Within PET-MAD-S 1.6 (machine-learned potential), cubic In2RuLi (space group Fm-3m, cubic) is found to have a V/N of 16.9 Å3/atom. In experiments on it, the volume is 16.69 Å³/atom (diffraction). orthorhombic ordered Sb2S1.5Te1.5 (space group Immm, orthorhombic) was studied in LDA, where its V/N equals 25.6 Å3/atom. defect chalcopyrite CdIn2Te4 (space group I-4) was studied in PBEsol0, where its theoretical band-gap energy equals 2.03 eV. In the lab, it shows a band gap of 1.15 eV (293 K, indirect, unpolarized, optical absorption). cubic Mn (space group Im-3m, cubic) was studied in GGA-PBE (remark: not the ground state), where its net spin moment equals 0.87 μ_B/atom. Within HSE06@PBE, rhombohedral ordered Ge0.25Si0.75 (space group R3m, rhombohedral) is found to have a theoretical direct band gap of 1.792 eV. Within GGA-PBEsol, orthorhombic Sn8AuPd (space group C222, orthorhombic) is found to have a V/N of 24.2 Å3/atom. tetragonal AlRuTaTi (space group P4mm, tetragonal) was studied in PET-OMat-S (machine-learned potential) (remark: without LO-TO splitting), where its highest Γ-point phonon frequency equals 295 1/cm. trigonal SnRbCsF6 (space group P3m1, trigonal) was studied in GGA-PBEsol, where its a-axis length equals 6.181 Å, its lattice parameter c equals 4.908 Å, its crystal density equals 4.613 g/cc, its nearest-neighbor distance averaged over all atoms equals 2.220 Å, its smallest first-neighbour distance of tin equals 1.991 Å and its longest Sn bond length in the first coordination shell equals 1.994 Å.